At the r2SCAN+U+rVV10 level, FeO4Ta (No. 2) shows a highest magnetic moment on any atom of 3.92 Bohr magnetons, a saturation magnetisation μ_0M_s of 0.00 T and a ferromagnetic stabilization energy relative to the lowest competing magnetic order of -69.4 meV per magnetic atom. When FeO4Ta (P42/mnm) is measured, the ordered moment is 2.96 μB (for Fe, 77 K).

At the DFT-r2SCAN level, Nb3S4 (No. 51) shows a highest magnetic moment on any atom of 0.95 Bohr magnetons, a saturation magnetisation μ_0M_s of 0.00 T, an absolute DOS spin polarization at EF of 0.00 % and a ferromagnetic stabilization energy relative to the lowest competing magnetic order of -96 meV per magnetic atom.

At the DFT-r2SCAN level, hexagonal CsF3Ni (No. 194) (remark: the magnetic order is undecided) shows a highest magnetic moment on any atom of 1.70 Bohr magnetons, a saturation magnetisation μ_0M_s of 0.27 T and a ferromagnetic stabilization energy relative to the lowest competing magnetic order of 0.0 meV per magnetic atom. In the lab, it shows an ordered moment of 2.26 μB (for Ni, neutron diffraction). In the lab, CsF3Ni (phase not stated) shows a saturation moment per atom of 0.12 μB (4.2 K, not the form ordering near 2.7 K).

At the DFT-r2SCAN level, Co3CuGa2Ti2 (No. 224) shows a highest magnetic moment on any atom of 1.28 Bohr magnetons, a saturation magnetisation μ_0M_s of 0.00 T, an absolute DOS spin polarization at EF of 0.00 % and a ferromagnetic stabilization energy relative to the lowest competing magnetic order of -12 meV per magnetic atom.

At the r2SCAN+U level, O8P2V3 (No. 12) shows a highest magnetic moment on any atom of 2.23 Bohr magnetons, a saturation magnetisation μ_0M_s of 0.00 T and a ferromagnetic stabilization energy relative to the lowest competing magnetic order of -255.1 meV per magnetic atom.

According to r2SCAN+U, AlBO4V (No. 91) has a highest magnetic moment on any atom of 1.93 Bohr magnetons, a saturation magnetisation μ_0M_s of 0.00 T and a ferromagnetic stabilization energy relative to the lowest competing magnetic order of -510 meV per magnetic atom.

According to r2SCAN+rVV10, NiO3Te (No. 148) has a highest magnetic moment on any atom of 1.62 Bohr magnetons, a saturation magnetisation μ_0M_s of 0.00 T and a ferromagnetic stabilization energy relative to the lowest competing magnetic order of -18 meV per magnetic atom. In the lab, NiO3Te (Pnma) shows an ordered moment of 1.88 μB (for Ni, along b, 2.5 K, neutron powder diffraction).

At the r2SCAN+U+rVV10 level, BiNiO6Y2 (No. 1) (remark: the magnetic order is undecided) shows a highest magnetic moment on any atom of 1.68 Bohr magnetons, a saturation magnetisation μ_0M_s of 0.06 T and a ferromagnetic stabilization energy relative to the lowest competing magnetic order of -1 meV per magnetic atom.

At the r2SCAN+rVV10 level, CrO7Pt2 (No. 6) (remark: the magnetic order is undecided) shows a highest magnetic moment on any atom of 1.79 Bohr magnetons, a saturation magnetisation μ_0M_s of 0.03 T, an absolute DOS spin polarization at EF of 8 % and a ferromagnetic stabilization energy relative to the lowest competing magnetic order of -3 meV per magnetic atom.

At the DFT-r2SCAN level, MnHfN (P21/m) shows a highest magnetic moment on any atom of 3.21 Bohr magnetons, a saturation magnetisation μ_0M_s of 0.00 T, an absolute DOS spin polarization at EF of 0.00 % and a ferromagnetic stabilization energy relative to the lowest competing magnetic order of -12 meV per magnetic atom.

According to DFT-r2SCAN, La6Ni23 (No. 225) (remark: the magnetic order is undecided) has a highest magnetic moment on any atom of 0.45 Bohr magnetons, a saturation magnetisation μ_0M_s of 0.14 T, an absolute DOS spin polarization at EF of 27 % and a ferromagnetic stabilization energy relative to the lowest competing magnetic order of 1 meV per magnetic atom.

At the r2SCAN+U level, FeO6Sc2Y (No. 73) shows a highest magnetic moment on any atom of 3.97 Bohr magnetons and a ferromagnetic stabilization energy relative to the lowest competing magnetic order of -7 meV per magnetic atom.

According to DFT-r2SCAN, AgMnPt4 (No. 123) has a highest magnetic moment on any atom of 4.05 Bohr magnetons, a saturation magnetisation μ_0M_s of 0.60 T, an absolute DOS spin polarization at EF of 1 % and a ferromagnetic stabilization energy relative to the lowest competing magnetic order of 5 meV per magnetic atom.

At the DFT-r2SCAN level, AlO4Os (No. 12) shows a highest magnetic moment on any atom of 0.84 Bohr magnetons, a saturation magnetisation μ_0M_s of 0.00 T and a ferromagnetic stabilization energy relative to the lowest competing magnetic order of -99 meV per magnetic atom.

According to DFT-r2SCAN, Au2Cu3Ti (No. 189) (remark: the magnetic order is undecided) has a highest magnetic moment on any atom of 0.16 Bohr magnetons, a saturation magnetisation μ_0M_s of 0.04 T, an absolute DOS spin polarization at EF of 7 % and a ferromagnetic stabilization energy relative to the lowest competing magnetic order of 2 meV per magnetic atom.

At the DFT-r2SCAN level, GeV8W (No. 166) shows a highest magnetic moment on any atom of 1.25 Bohr magnetons, a saturation magnetisation μ_0M_s of 0.00 T and an absolute DOS spin polarization at EF of 0.00 %.

At the r2SCAN+U level, ZnNiFe4O8 (F-43m) shows a highest magnetic moment on any atom of 4.01 Bohr magnetons, a saturation magnetisation μ_0M_s of 1.39 T and a ferromagnetic stabilization energy relative to the lowest competing magnetic order of -35 meV per magnetic atom. Experiment gives ZnNiFe4O8 (Fd-3m) a saturation magnetisation of 0.37 T (Ferroxcube ferrite, nominal composition).

According to r2SCAN+U, Mn2O3 (No. 15) has a highest magnetic moment on any atom of 3.29 Bohr magnetons, a saturation magnetisation μ_0M_s of 0.00 T and a ferromagnetic stabilization energy relative to the lowest competing magnetic order of -24.2 meV per magnetic atom. In experiments on Mn2O3 (Pbca), the ordered moment is 4.2 μB (for Mn, 2 K, neutron powder diffraction).

At the DFT-r2SCAN level, Mn3Nb2V (No. 194) shows a highest magnetic moment on any atom of 2.65 Bohr magnetons, a saturation magnetisation μ_0M_s of 0.00 T and an absolute DOS spin polarization at EF of 0.00 %.

According to r2SCAN+U, Cu2F8Ni (No. 5) has a highest magnetic moment on any atom of 1.59 Bohr magnetons and a saturation magnetisation μ_0M_s of 0.00 T.

According to DFT-r2SCAN, Co2Rh5Zr (No. 123) has a highest magnetic moment on any atom of 2.30 Bohr magnetons, a saturation magnetisation μ_0M_s of 0.00 T, an absolute DOS spin polarization at EF of 0.00 % and a ferromagnetic stabilization energy relative to the lowest competing magnetic order of -35.7 meV per magnetic atom.

According to r2SCAN+U, Cs13Fe17O32 (No. 82) has a highest magnetic moment on any atom of 3.83 Bohr magnetons and a saturation magnetisation μ_0M_s of 0.85 T.

According to r2SCAN+U, Cu20Fe2O13 (No. 166) has a highest magnetic moment on any atom of 3.98 Bohr magnetons, a saturation magnetisation μ_0M_s of 0.00 T and a ferromagnetic stabilization energy relative to the lowest competing magnetic order of -8 meV per magnetic atom.

According to r2SCAN+rVV10, Fe3Mn4Sb3 (No. 38) (remark: the magnetic order is undecided) has a highest magnetic moment on any atom of 4.18 Bohr magnetons, a saturation magnetisation μ_0M_s of 0.41 T, an absolute DOS spin polarization at EF of 39 % and a ferromagnetic stabilization energy relative to the lowest competing magnetic order of -34 meV per magnetic atom.